We ran DFT (LDA) on cubic AlLaO3 (space group #221) (+3% uniaxial strain along [110], other dimensions held) and found that its calculated band gap is 3.22 eV. Measurements on unstrained AlLaO3 (perovskite) find a band gap of 5.6 eV (d-state bandgap).
We ran revPBE+D3(BJ) on AlB5N6 (space group R32) (-1% biaxial strain in the (0001) plane) and found that its hole mass (harmonic mean over directions) is 0.994 m_e.
When ferroelectric NaNO2 is calculated with GW (G0W0 from PBE), the calculated band gap is 6.54 eV. As measured, it has an optical gap of 3.14 eV (293.15 K, optical absorption edge).
We ran GLLB-SC on Ge3 N8 Sn3 (space group #166) (remark: doubtful) and found that its hole mass (harmonic mean over directions) is 1.218 m_e.
We ran DFT-HSE06 on As3 Ga2 In1 (space group #156) and found that its calculated band gap is 0.72 eV.
We ran PET-OMAD-S (machine-learned potential) on Hf1 N6 Nb4 Ta1 (space group #6) and found that its energy of formation is -1.42 eV per atom.
We ran DFT (LDA) on Ru1 Si2 (space group #225) and found that its density of states within about 0.2 eV of the Fermi level is 0.725 states/eV per atom and its mean Fermi velocity is 5.771 10⁵ m/s.
We ran MACE-MPA-0 (machine-learned potential) on NaTiSi2O6 (space group C2/c) (-1.5% uniaxial strain along [100]) and found that its volume is 11.3 Å³ per atom. Measurements on unstrained NaTiSi2O6 (C2/c) find a volume of 10.94 Å³/atom (260 K, diffraction).
We ran DFT (LDA) on K1 S2 Sb1 (space group #166) and found that its bulk modulus is 51 GPa.
We ran DFT-PBEsol on H2 O6 Ti1 W1 (space group #146) and found that its mean electron mass is 0.73 electron masses.
We ran PBEsol+SOC on a freestanding sheet of Sb1 Sn1 Te4 Y1 (on the lattice of SnBiSbTe4) (remark: doubtful) and found that its ionization potential is 5.76 eV.
We ran SevenNet-0 (machine-learned potential) on Au3 Ba2 O8 Sb3 (space group #155) and found that its energy of formation is -1.06 eV per atom.
We ran DFT-HSE06 on MnSiO3 (space group R-3) and found that its net moment is 0.00 μB per atom.
When a freestanding sheet of Br2 Ti1 is calculated with DFT-r2SCAN, the electron affinity is 4.25 eV.
When Ga2 La1 O6 Y1 (space group #123) is calculated with DFT-PBE, the mean electron mass is 0.54 electron masses.
We ran DFT-PBE on cubic BaTiO3 (-1% biaxial strain in the (001) plane) and found that its volume is 13.0 Å³ per atom. Experimentally, unstrained BaTiO3 (Pm-3m) has a volume of 12.89 Å³/atom (diffraction).
When Na2 Nb1 O6 Ta1 (space group #123) (-2% biaxial strain in the (001) plane) is calculated with HSE06@PBE, the calculated smallest direct gap is 3.922 eV.
We ran DFT-PBEsol on Co1 Ru3 (space group #44) (+3% uniaxial strain along [010]) and found that its longest distance from Co to its first shell of neighbours is 2.638 Å and its mean transverse strain is -0.789 %.
We ran DFT-PBE on Ta2VC3 (space group I4/mmm) and found that its volume is 10.7 Å³ per atom.
When normal spinel MgGa2O4 is calculated with GFN1-xTB (tight binding), the bulk modulus is 105 GPa. Measurements on it find a bulk modulus of 192 GPa (spinel, single crystal, 298 K, derived from measured elastic stiffnesses).
When IrRhCo2 (space group P2/m) is calculated with DFT-PBEsol, the calculated band gap is 0.00 eV.
When Cs1 I6 Na1 Pb2 (space group #123) is calculated with DFT (LDA), the calculated band gap is 1.14 eV.
We ran PET-OMAD-S (machine-learned potential) on C5 Pb1 Si4 (space group #156) (remark: without LO-TO splitting) and found that its top optical phonon is 898 cm⁻¹.
We ran DFT-PBE on CaCdZn (space group Ima2) (+3% biaxial strain in the (001) plane) and found that its volume is 24.9 Å³ per atom.
We ran MS2 on Li2 N2 Zr1 (space group #164) (remark: without LO-TO splitting) and found that its top optical phonon is 636 cm⁻¹.
When Ag1 Co1 Cu1 (space group #44) is calculated with EAM (force field), the lowest optical phonon at the zone centre (negative if imaginary) is 126.7 cm⁻¹.
When C3 Nb1 Ta1 W1 (space group #156) (-1.5% biaxial strain in the (0001) plane) is calculated with DFT-r2SCAN, the lattice constant a is 3.090 Å, the lattice constant c is 7.790 Å, the density is 12.73 g/cm³, the mean distance to the nearest neighbour is 2.192 Å, the shortest distance from Ta to its first shell of neighbours is 2.198 Å and the longest distance from Ta to its first shell of neighbours is 2.222 Å.
When hexagonal-diamond Ge (space group P63/mmc) (-1.5% uniaxial strain along [11-20]) is calculated with GFN1-xTB (tight binding) (remark: without LO-TO splitting), the top optical phonon is 237 cm⁻¹. Experiment gives unstrained Ge (4-layer polytype, P63/mmc) a highest zone-centre phonon of 299 cm⁻¹ (powder, Raman).
When Al1 Cu1 O2 (space group #123) is calculated with DFT (LDA), the density of states within about 0.2 eV of the Fermi level is 0.248 states/eV per atom and the mean Fermi velocity is 1.816 10⁵ m/s.
When Al1 Ga2 In1 Se6 (space group #146) (-3% uniaxial strain along [0001], other dimensions held) is calculated with PET-MAD-S 1.6 (machine-learned potential), the energy relative to the unstrained cell is 7.700 meV/atom and the uniaxial stress, positive in tension is -3.725 GPa.
We ran GW (G0W0 from PBE) on Br1 Cs3 I2 (space group #139) (-2.25% biaxial strain in the (001) plane) and found that its calculated band gap is 6.17 eV.
When Fe1 Na1 O6 Sn2 (space group #15) (+1.6% biaxial strain in the (001) plane) is calculated with DFT-r2SCAN (remark: not the ground state; doubtful), the hole mass (harmonic mean over directions) is 7.450 m_e.